Benchmark for LiBeSb (P63mc)

Lattice constant c: calculated: PBEsol 6.701 Å; r²SCAN 6.771 Å | lab: 6.74 Å (experimental value quoted from the ICSD); 6.739 Å (diffraction)
Lattice constant a: calculated: PBEsol 4.138 Å; r²SCAN 4.167 Å | lab: 4.15 Å (experimental value quoted from the ICSD); 4.154 Å (diffraction)
Volume: calculated: PBEsol+D3(BJ) 15.63 Å³/atom; HSEsol 16.4 Å³/atom; AFQMC on the volume (with the RPA's size correction and r²SCAN's curve) 16.61 Å³/atom; HSE06 16.66 Å³/atom; PBEsol 16.57 Å³/atom; r²SCAN+rVV10 16.78 Å³/atom; WC 16.69 Å³/atom; PET-OMAD-S (machine-learned potential) 16.48 Å³/atom; PET-OMat-S (machine-learned potential) 17.03 Å³/atom; PW91 17.01 Å³/atom; r²SCAN 16.93 Å³/atom; PET-OMat-S+D3(BJ) (machine-learned potential) 16.08 Å³/atom; PBE 16.96 Å³/atom; LAK 17.45 Å³/atom | lab: 16.78 Å³/atom (diffraction)